[r2SCAN] HfMnFe (Imma): average Bader charge of Hf = 1.26 e, average Bader charge of Mn = -0.47 e, average Bader charge of Fe = -0.79 e
[r2SCAN] strontium carbide-I: average volume per atom = 19.1 Å3/atom; vs lab value: volume = 19.09 Å³/atom (diffraction)
[r2SCAN+U+rVV10] KVBrCl₄ (C2/m): average volume per atom = 27.9 Å3/atom
[r2SCAN] Ca₂CoRh₂ (Immm): E_f = -0.28 eV atom⁻¹
[r2SCAN+U] Ca₂BiMnO₆ (Cmc2₁): shear modulus of elasticity = 32.8 GPa, E-modulus = 85.4 GPa, Poisson coefficient = 0.30, mass density = 5.04 g/cm^3, hydrostatic bulk modulus = 67.0 GPa, universal anisotropy index A^U = 1.3
[HSE06] PO₂ (P2₁/m): calculated lowest direct bandgap = 6.23 eV, calculated E_gap with SO coupling = 6.17 eV
[r2SCAN] Ag₂RuO₄ (C2/m): ρλ figure of merit along the worst transport axis = 76.4 ×10⁻¹⁶ Ω m²
[r2SCAN] LaYMg₆ (P6̄m2): real part of the relative permittivity at 633 nm = -11, ε″(633 nm) = 20